Calculations on the rubidium copper vanadium sulfide Rb$_2$CuVS$_4$ (Fddd, orthorhombic) with HSEsol yield a calculated energy gap of 2.34 eV. Calculations on alpha-V2O5 (Pmmn) (on the r2SCAN+rVV10 structure) with HISS yield a calculated energy gap of 4.01 eV. Experiment gives it a band gap of 2.17 eV. Calculations on MnPS3 (C2/m) (on the r2SCAN+rVV10 structure) with r2SCAN0 yield a calculated energy gap of 4.02 eV. When it is measured, the optical gap is 2.94 eV (with localised transitions between d levels at lower energies, at 5 K). With HSEsol, we obtain for diaoyudaoite (NaAl$_{11}$O$_{17}$) a calculated energy gap of 6.54 eV. Experiment gives NaAl11O17 (P63/mmc) a band gap of 6.0 eV (β-alumina).